Calculated properties

tetragonal Br2 Cu1 O2 Sr2 (I4/mmm, No. 139), +2.25% uniaxial deformation along [001]; PBE+D3(BJ); mean density of states in a window of roughly ±0.2 eV centred on E_F: 0.125 states/eV per atom; E_strain: 0.289 meV atom⁻¹
cubic Ga1 Mn1 Pt2 (Fm-3m, No. 225), at the lattice parameters of Co2MnGa; GGA-PBE; mean density of states in a window of roughly ±0.2 eV centred on E_F: 0.606 states/eV per atom; avg. Fermi velocity v_F: 4.531 10⁵ m/s; spin polarization near the Fermi level: -38.11 %; maximum atom-resolved spin moment: 3.154 μ_B
Nb6ZnSn (Pm-3); GGA-PBE (remark: doubtful: the k-mesh, or the interpolation on it, may be too coarse); mean density of states in a window of roughly ±0.2 eV centred on E_F: 1.530 states/eV per atom
cubic Ba1 O3 Ta1 (Pm-3m, No. 221); r²SCAN; mean density of states in a window of roughly ±0.2 eV centred on E_F: 0.233 states/eV per atom; G_Hill: 97.12 GPa; E_VRH: 250.1 GPa; second-order elastic constant C11: 368.4 GPa; second-order elastic constant C12: 109.9 GPa; second-order elastic constant C44: 80.10 GPa
PtPdSi (F-43m), on the lattice of PtCoSi; GGA-PBEsol; mean density of states in a window of roughly ±0.2 eV centred on E_F: 0.398 states/eV per atom; avg. Fermi velocity v_F: 6.799 10⁵ m/s; G_Hill: 70.35 GPa; E_VRH: 197.9 GPa; second-order elastic constant C11: 435.8 GPa; second-order elastic constant C12: 312.7 GPa
cubic Co1 Pd1 (Pm-3m, No. 221); rSCAN; mean density of states in a window of roughly ±0.2 eV centred on E_F: 0.819 states/eV per atom; avg. Fermi velocity v_F: 4.254 10⁵ m/s; spin polarization near the Fermi level: -79.34 %; maximum atom-resolved spin moment: 2.110 μ_B; vs lab value: Co0.5Pd0.5 (alloy, Fm-3m): ordered moment 1.97 μB (for Co, magnetic diffuse neutron scattering)
trigonal Pt1 Se2 Te4 W2 (P3m1, No. 156); rev-vdW-DF2; mean density of states in a window of roughly ±0.2 eV centred on E_F: 0.415 states/eV per atom
NbRh (Pmma), +1.5% shear strain between [010] and [100]; GGA-PBE; mean density of states in a window of roughly ±0.2 eV centred on E_F: 1.026 states/eV per atom; avg. Fermi velocity v_F: 3.970 10⁵ m/s
monoclinic Ag1 Au1 Sn3 (C2, No. 5); GGA-PBEsol; mean density of states in a window of roughly ±0.2 eV centred on E_F: 0.375 states/eV per atom
hexagonal Re1 S1 Te1 (P-6m2, No. 187); PBE+D3(BJ); mean density of states in a window of roughly ±0.2 eV centred on E_F: 0.792 states/eV per atom; spin polarization near the Fermi level: 9.74 %; maximum atom-resolved spin moment: 0.409 μ_B
Ag2PdGeO4 (I-4m2); GGA-PBEsol; mean density of states in a window of roughly ±0.2 eV centred on E_F: 0.349 states/eV per atom
tetragonal Al2 Co1 Mo1 (P4/mmm, No. 123); GGA-PBE; mean density of states in a window of roughly ±0.2 eV centred on E_F: 0.635 states/eV per atom; avg. Fermi velocity v_F: 3.821 10⁵ m/s
trigonal Hf1 Mo2 N3 (P-3m1, No. 164); GGA-PBEsol; mean density of states in a window of roughly ±0.2 eV centred on E_F: 0.523 states/eV per atom
trigonal Cr1 Mo1 N5 W3 (P3m1, No. 156); LAK; mean density of states in a window of roughly ±0.2 eV centred on E_F: 0.465 states/eV per atom; spin polarization near the Fermi level: 20.51 %
monoclinic Nb1 Pt1 Se2 Te2 (P2/m, No. 10), at a pressure of 2 GPa; PBE+D3(BJ); mean density of states in a window of roughly ±0.2 eV centred on E_F: 0.729 states/eV per atom
rhombohedral As2 Na1 Sn2 (R-3m, No. 166), (0001) biaxial strain, ε = -1.5%; r²SCAN; mean density of states in a window of roughly ±0.2 eV centred on E_F: 0.270 states/eV per atom; E_strain: 4.578 meV atom⁻¹; mean in-plane stress σ_∥ (positive = tensile): -1.917 GPa